{"compound": "AgTe₂", "space_group": "C2/m, #12", "method": "r2SCAN+rVV10", "G [GPa]": 16, "Young's modulus [GPa]": 43}
{"compound": "Al₄SiC₄", "space_group": "Pnma, #62", "method": "r²SCAN", "G [GPa]": 135, "Young's modulus [GPa]": 324}
{"compound": "AgMg2GaS4", "space_group": "I-42m", "method": "r²SCAN", "G [GPa]": 21, "Young's modulus [GPa]": 57}
{"compound": "CdZrF6", "space_group": "Fm-3m", "method": "r²SCAN", "G [GPa]": 23, "Young's modulus [GPa]": 64}
{"compound": "SnGeO₄", "space_group": "Cmmm, #65", "method": "r²SCAN", "G [GPa]": 118, "Young's modulus [GPa]": 302}
{"compound": "Ni₉Na₅O₁₆", "space_group": "P2/m, #10", "method": "r²SCAN", "G [GPa]": 75, "Young's modulus [GPa]": 190}
{"compound": "NbZrH₄", "space_group": "P4/mmm, #123", "method": "r²SCAN", "G [GPa]": 39, "Young's modulus [GPa]": 107}
{"compound": "weberite Sr₂Sb₂O₇", "method": "r²SCAN", "G [GPa]": 89, "Young's modulus [GPa]": 222}
{"compound": "Cu₂Sr₂O₅", "space_group": "Pna2₁, #33", "method": "r2SCAN+U+rVV10", "G [GPa]": 25, "Young's modulus [GPa]": 65}
{"compound": "Mg₃Sb₂", "space_group": "P3̄m1, #164", "experiment": "shear modulus = 15.7 GPa (resonant ultrasound spectroscopy), Young's modulus = 41 GPa (approximate value)", "method": "r²SCAN", "G [GPa]": 19, "Young's modulus [GPa]": 51}
{"compound": "Al₃Ni₂Tm", "space_group": "P6/mmm, #191", "method": "r²SCAN", "G [GPa]": 81, "Young's modulus [GPa]": 200}
{"compound": "V3BO6", "space_group": "Pnma", "method": "r2SCAN+U+rVV10", "G [GPa]": 102, "Young's modulus [GPa]": 263}
{"compound": "AgAlSeS", "space_group": "Pmm2", "method": "r2SCAN+rVV10", "G [GPa]": 18, "Young's modulus [GPa]": 51}
{"compound": "Zn2GeSiP4", "space_group": "I-4", "method": "r2SCAN+rVV10", "G [GPa]": 57, "Young's modulus [GPa]": 142}
{"compound": "Zn₂GdBaGe₂", "space_group": "P3̄m1, #164", "method": "r²SCAN", "G [GPa]": 45.9, "Young's modulus [GPa]": 110}
{"compound": "GaNiHf₄", "space_group": "P4/mcc, #124", "method": "r²SCAN", "G [GPa]": 23, "Young's modulus [GPa]": 66}
{"compound": "crichtonite-type Ti₁₈Mn₃BaO₃₈", "method": "r2SCAN+U", "G [GPa]": 84, "Young's modulus [GPa]": 218}
{"compound": "TaSc₄N₅", "space_group": "I4/m, #87", "method": "r²SCAN", "G [GPa]": 185, "Young's modulus [GPa]": 442}
{"compound": "Cu₂Si", "space_group": "P6̄2m, #189", "method": "r²SCAN", "G [GPa]": 43, "Young's modulus [GPa]": 117}
{"compound": "Ni₂Zr₂Hf₃", "space_group": "C2/m, #12", "method": "r²SCAN", "G [GPa]": 45, "Young's modulus [GPa]": 121}
{"compound": "HgMgO₂", "space_group": "R3̄m, #166", "method": "r2SCAN+U", "G [GPa]": 29, "Young's modulus [GPa]": 81}
{"compound": "Pd6Zn2B", "space_group": "Fm-3m", "method": "r²SCAN", "G [GPa]": 51, "Young's modulus [GPa]": 138}
{"compound": "NbPS", "space_group": "Immm", "method": "r²SCAN", "G [GPa]": 84, "Young's modulus [GPa]": 213}
{"compound": "Pt₂MnSc", "space_group": "P4/mmm, #123", "method": "r²SCAN", "G [GPa]": 71, "Young's modulus [GPa]": 185}